Computed values

Calculations on YSc2N3 [Immm] with DFT (PBE) (remark: doubtful: it includes the strain energy of another functional's geometry) yield a ΔEf of -1.80 eV per atom. Calculations on hexagonal Na₆ZnS₄ [P6₃mc] with PET-OMAD-S (machine-learned potential) yield a ΔEf of -1.06 eV per atom. With PET-OMat-S+D3(BJ) (machine-learned potential), we obtain for hexagonal ordered W₀.₅Mo₀.₅Se₂ [P6̄m2] a ΔEf of -0.62 eV per atom. With PET-OMat-S (machine-learned potential), we obtain for monoclinic Cr₂GaAs [P2₁] a ΔEf of 0.00 eV per atom. Calculations on tetragonal MnFeCo₃Ni₃ [P4mm] with DFT (PBEsol) (remark: doubtful: it includes the strain energy of another functional's geometry) yield a ΔEf of 0.00 eV per atom. With DFT (PBE), we obtain for orthorhombic Co₃Au₃Sn₂ [Pmm2] (remark: doubtful: it includes the strain energy of another functional's geometry) a ΔEf of 0.21 eV per atom. As measured, SnO (P4/nmm) has a formation enthalpy of -280.7 kJ/mol (298 K). With SevenNet-0 (machine-learned potential), we obtain for hexagonal SnO [P6₃mc] (remark: doubtful: it includes the strain energy of another functional's geometry) a ΔEf of -0.91 eV per atom. With DFT (PBEsol), we obtain for tetragonal TaBi₂SbO₁₀ [P4mm] a ΔEf of -1.16 eV per atom. In the lab, YTaO4 (C2/c) shows a formation enthalpy of -2067 kJ/mol (powder, 298 K, oxide melt solution calorimetry). Calculations on M-YTaO4 [C2/c] with DFT (PBEsol) yield a ΔEf of -3.37 eV per atom. With DFT (PBEsol), we obtain for orthorhombic MnCoFe₆ [Pmm2] a ΔEf of -0.02 eV per atom. Calculations on tetragonal ordered Ti₀.₅Hf₀.₅RuN [P4mm] with WC (remark: doubtful: it includes the strain energy of another functional's geometry) yield a ΔEf of -0.16 eV per atom. Calculations on orthorhombic PtCoGeSi [Pmn2₁] with DFT (PBEsol) yield a ΔEf of -0.54 eV per atom.